Simulation summary

* Ti₄N in #221, F at the N position (F_N), F doping level: 25%: DFT-HSE06 D(E) averaged from about 0.4 eV below to about 0.4 eV above E_F 0.559 states/eV per atom
* Sr₂ZnAsBi in #36, neutral vacancy on the Bi sublattice (V_Bi), 30-atom host supercell, chemical potentials taken from the elemental phases: DFT-PBEsol (remark: doubtful) E_f 2.50 eV
* Ti5NbC2N4 in P3m1, neutral N vacancy (site 4 of 4), 48-atom cell: DFT-r2SCAN (remark: doubtful: the cells may differ in a second way, such as a distortion that only some of them made, so their differences needn't come from the stated change) D(E) averaged from about 0.4 eV below to about 0.4 eV above E_F 0.326 states/eV per atom
* Cu₃Sc₂ in #139: r2SCAN+SOC D(E) averaged from about 0.4 eV below to about 0.4 eV above E_F 0.572 states/eV per atom
* TeSe (010) surface in #19, slab thickness = 6.6 Å: HSEsol theoretical minimum direct energy gap 0.974 eV; vs observed: bulk Se0.5Te0.5 (alloy, P3121): optical gap 0.75 eV (approximate, nominal composition, optical absorption)
* Zr₂BN (001) surface in #63, slab thickness = 6.4 Å: BEEF-vdW (remark: doubtful: it includes the strain energy of another functional's geometry) E_surf 2.54 J/m^2
* ScTi3 in Cmcm, (001) surface, 9.3 Å film: DFT-r2SCAN electron work function 4.07 eV
* Ga₅Cu₆Sc₃ in #12, neutral interstitial Sc (Scᵢ), 28-atom host supercell, chemical potentials taken from the elemental phases: DFT-HSE06 (remark: doubtful: it includes the strain energy of another functional's geometry) E_f 1.41 eV
* fluorite-type Sn₂Pt in #225, Nb at the Sn position (Nb_Sn), 1 in every 16 substituted: DFT-r2SCAN (remark: doubtful) ΔE_sub 0.07 eV
* HgCu₂GeS₃Se (010) surface in #8, slab thickness = 7.8 Å: DFT-PBEsol electron affinity 4.46 eV
* HfZr3C2N2 in Pmm2, Mo substituting for Zr (site 3 of 3), 1 in 12: MACE-MPA-0 (machine-learned potential) ΔE_sub 2.04 eV
* CaLi₂Br₄ (110) surface in #12, slab thickness = 8.1 Å: DFT-r2SCAN electron affinity 2.14 eV
* Cu₂CaS₂ (112̄0) surface in #164, slab thickness = 7.7 Å: DFT (LDA) electron affinity 3.21 eV
* AlAgS₂ (010) surface in #33, slab thickness = 15.7 Å: DFT-HSE06 theoretical minimum direct energy gap 3.233 eV; vs observed: bulk AlAgS2 (I-42d): band gap 3.13 eV (single crystal, room-temperature gap)
* Al₃Ni in #47, Zn at the Ni position (Zn_Ni), 1 in every 8 substituted: optB88-vdW D(E) averaged from about 0.4 eV below to about 0.4 eV above E_F 0.382 states/eV per atom
* NiRh₄ (100) surface in #87, slab thickness = 8.8 Å: DFT-HSE06 D(E) averaged from about 0.2 eV below to about 0.2 eV above E_F 0.955 states/eV per atom
* Cd₄Mg₂SeS₄Te in #8: DFT-PBEsol E_f -0.77 eV atom⁻¹
* Cd2ZnS3 in Cm, As substituting for S (site 5 of 6), 1 in 18: DD-PBE0 theoretical maximum bandgap in the neighbourhood of the Fermi energy 1.152 eV, net spin magnetization integrated over the cell 1 μB, maximum atom-resolved spin moment 0.315 μB
* GaNiV₄ (010) surface in #65, slab thickness = 12.4 Å: DFT-r2SCAN electron work function 5.16 eV
* Ni6SnSe2 in I4mm: DFT-HSE06 theoretical band gap 0.00 eV
* V₂W₂S₇Se in #8: DFT-r2SCAN D(E) averaged from about 0.4 eV below to about 0.4 eV above E_F 0.196 states/eV per atom, degree of spin polarisation around E_F -52.32 %, maximum atom-resolved spin moment 0.944 μB
* AlB2-type ZrB₂ (101̄1) surface, slab thickness = 10.8 Å: DFT-HSE06 D(E) averaged from about 0.2 eV below to about 0.2 eV above E_F 0.223 states/eV per atom
* Zn₂Au₅CuY₈ in #139: DFT-PBEsol aggregate compressional wave velocity V_P 3.874 km s⁻¹, polycrystalline transverse sound velocity 2.030 km s⁻¹, Debye temperature (elastic) 241.4 K
* GaInS₃ in #169, Cl at the S position (Cl_S) (site 2 of 3), 1 in every 18 substituted: DFT-r2SCAN net spin magnetization integrated over the cell 1 μB, maximum atom-resolved spin moment 0.287 μB
* ordered Ga₀.₇₅Al₀.₂₅N (112̄0) surface in #160, slab thickness = 6.3 Å: DFT-HSE06 electron affinity 3.42 eV
* CoCrP (001) surface in #62, slab thickness = 6.6 Å: DFT-PBEsol magnetic moment per atom 0.64 μB/atom
* Ga₃RhCa in #107: PET-OMat-S (machine-learned potential) E_f -0.52 eV atom⁻¹
* Al₄Cu₅Co in #12, neutral vacancy on the Cu sublattice (V_Cu) (next to 6 Al and 4 Cu), 30-atom host supercell, chemical potentials taken from the elemental phases: MACE-MPA-0 (machine-learned potential) E_f 0.86 eV
* Ni₅Co₄Fe₄ in #87, neutral vacancy on the Ni sublattice (V_Ni) (next to 4 Fe and 8 Ni), 26 atoms per supercell: DFT-r2SCAN mean outward relaxation of the nearest neighbours around the defect -0.015 Å, maximum host-atom displacement 0.111 Å
* Ga₆Mn₅ (001) surface in #71, slab thickness = 17.7 Å: DFT-PBEsol D(E) averaged from about 0.2 eV below to about 0.2 eV above E_F 0.691 states/eV per atom, degree of spin polarisation around E_F -38.75 %, maximum atom-resolved spin moment 3.396 μB
* Ru₂Mo, (0001) film, ca. 13 Å thick, outermost ruthenium exchanged for cobalt: DFT-r2SCAN D(E) averaged from about 0.2 eV below to about 0.2 eV above E_F 0.827 states/eV per atom, degree of spin polarisation around E_F -30.43 %, maximum atom-resolved spin moment 1.786 μB
* ordered ZnS₀.₇₅Se₀.₂₅ in #186, Bi at the Se position (Bi_Se), 1 in every 6 substituted: DFT (LDA) theoretical E_gap (HOMO-LUMO) 0.000 eV